formula  symmetry  system  method  result  expt.
In2GaAsP2  P4mm  -  PET-OMAD-S (machine-learned potential)  formation energy 0.00 eV per atom  -
barium tin sulfide BaSnS2  P2_1/c  -  r²SCAN  volume 29.6 Å³ per atom  volume 28.57 Å³/atom (diffraction)
Si4C3Ge  Pmm2  substitutional Al on the Si site (AlSi) (next to 2 C), 1 out of 16  r²SCAN  substitution energy -1.41 eV  -
titanium silicide TiSi  Cmmm  substitutional Zr on the Ti site (ZrTi), 1 out of 16  GGA-PBEsol  lattice constant a 3.630 Å; lattice constant b 4.165 Å; lattice constant c 3.794 Å; mean distance from the doped site to its 12 nearest neighbours 2.804 Å; change in volume per atom 1.616 %  -
zinc-blende ZnO  -  (110) surface, 8.2 Å thick layer  GGA-PBE  electron affinity 4.74 eV  ZnO (P63mc): electron affinity 4.5 eV
La3SiI5  P-1  (001) surface, 9.1 Å thick layer  r²SCAN  mean distance to the nearest neighbour 3.003 Å; distance between the film's outermost nuclei 8.713 Å; shortest distance between two atoms 2.184 Å  -
BiSbTe3  P2/m  nanosheet, 1-layer slab  HSE06@PBE  computed band gap 1.21 eV  -
sodium silver antimonide Na2AgSb  Cmcm  -  GGA-PBE  formation energy -0.37 eV per atom  -
ordered Ba0.5Sr0.5RuO3  Amm2  neutral Ru interstitial (Ru_i), supercell size: 30 atoms  r²SCAN  density of states within about 0.4 eV of the Fermi level 0.422 states/eV per atom  -
layered hexagonal AlN  P63/mmc  S substituting for N, 1 in 24  GGA-PBEsol  computed widest gap near the Fermi level 2.898 eV; computed gap between filled and empty levels 0.000 eV  undoped AlN (2H, P63mc): band gap 6.2 eV (300 K)
palladium nickel arsenide PdNiAs  P31m  neutral Pd monovacancy (VPd), supercell size: 27 atoms  GGA-PBE  mean outward shift of the defect site's first shell of neighbours -0.015 Å; largest shift of a host atom 0.186 Å  -
lead tin selenide Pb4SnSe5  I4/mmm  (110) surface, 9.1 Å thick layer  GGA-PBEsol  mean distance to the nearest neighbour 2.956 Å; distance between the film's outermost nuclei 6.019 Å; shortest distance between two atoms 2.865 Å  -
Pt3Hg intermetallic  Pm-3m  -  GGA-PBEsol  density of states within about 0.4 eV of the Fermi level 0.870 states/eV per atom  -
barium tungsten oxide BaWO4  I4_1/amd  (110) surface, 8.5 Å thick layer  GGA-PBE  ionization potential 6.62 eV  -
CoPtNi intermetallic  -  film, in (001) orientation,, ~13 Å thick ({0001} of the parent hexagonal lattice)  GGA-PBE  lattice constant a 2.663 Å; lattice constant b 4.460 Å; mean distance to the nearest neighbour 2.534 Å; height between the outermost atoms 10.58 Å  -
thallium selenide TlSe  P6_3/mmc  (10-10) surface, 9.0 Å thick layer  GGA-PBE  surface energy 0.12 J/m²  -